Calculated properties

Q: What does PET-MAD-S 1.6 (machine-learned potential) give for CGeSi6 (P3m1)?
A: The formation energy from the elements is 0.26 eV per atom.

Task: estimate the r2SCANh result for tetragonal MgZrO3 (P4mm).
Answer: calculated E_gap 3.48 eV

Task: estimate the DFT (PBE) result for CaTi2O4 (Cmcm) (-1.6% uniaxial strain along [010]).
Answer: a-axis length 3.091 Å, b-axis length 9.654 Å, lattice constant c 10.18 Å, calculated density 4.371 g/cm3, mean distance to the closest neighbouring atom 2.058 Å and shortest Ti nearest-neighbour distance 1.980 Å
Experimentally, CaTi2O4 (Cmcm) has a = 3.136, b = 9.727, c = 9.976 Å (diffraction, on the paper's own axes).

Task: estimate the SevenNet-l3i5 (machine-learned potential) result for an ultrathin sheet of ordered GeS0.5Se0.5 (+1% biaxial strain in its plane) (remark: without LO-TO splitting).
Answer: ω_max(Γ) 267 cm^-1

Q: What does r2SCAN meta-GGA give for orthorhombic Zr3SiO8 (Amm2) (on the lattice of Zr3TiO8) (remark: doubtful)?
A: The electron effective mass m* is 1.33 mₑ.

Q: What does PBE+D3(BJ) give for hexagonal ScB5N6 (P-6m2)?
A: The V/N is 10.2 Å³/atom.

Q: What does DFT (PBEsol) give for trigonal AgGaOS (P3m1)?
A: The formation energy from the elements is -0.55 eV per atom.

Task: estimate the DFT-LDA result for monoclinic YInGa2Al2Sb6 (Cm).
Answer: reciprocal of the direction-averaged inverse hole effective mass 0.132 mₑ

Task: estimate the DFT (PBE) result for O3-type NaCoO2 (at 15 GPa).
Answer: ΔV/V_0 -8.551 %

Task: estimate the HSE06@PBE result for GeBi2Sb2Te7 (P-3m1) (-1.5% uniaxial strain along [11-20]) (remark: doubtful: the step to a band edge, which was taken from another method's bands, may not hold here).
Answer: calculated E_gap 0.40 eV

Task: estimate the MACE-MPA-0 (machine-learned potential) result for monoclinic Ti2NbVN4 (C2/m) (+1.6% biaxial strain in the (100) plane).
Answer: total energy per atom referenced to zero strain 5.215 meV atom⁻¹ and average in-plane stress (σ_xx + σ_yy)/2 (tensile > 0) 5.362 GPa

Q: What does PBE+D3(BJ) give for CuP2SbSe6 (P-31c) (+1.6% biaxial strain in the (11-20) plane, other dimensions held)?
A: The mean distance to the closest neighbouring atom is 2.301 Å, the shortest Se nearest-neighbour distance is 2.192 Å and the distance from selenium to the furthest atom in its first coordination sphere is 2.240 Å.

Task: estimate the HSE06 hybrid DFT result for monoclinic ordered Hf0.5Ti0.5MoO4 (P2/m) (+1.5% uniaxial strain along [001], other dimensions held).
Answer: highest spin magnetic moment among all atomic sites 1.086 μB

Q: What does DFT (PBEsol) give for monoclinic PtPdNi2Ge4 (Pm) (-1.5% uniaxial strain along [010])?
A: The calculated E_gap is 0.00 eV.

Q: What does MACE-MPA-0 (machine-learned potential) give for tetragonal MgCoPCl (I-4m2) (remark: not the ground state)?
A: The formation energy from the elements is -0.40 eV per atom.

Task: estimate the PBE+D3(BJ) result for monoclinic Hg2ZnS3 (C2).
Answer: V/N 21.9 Å³/atom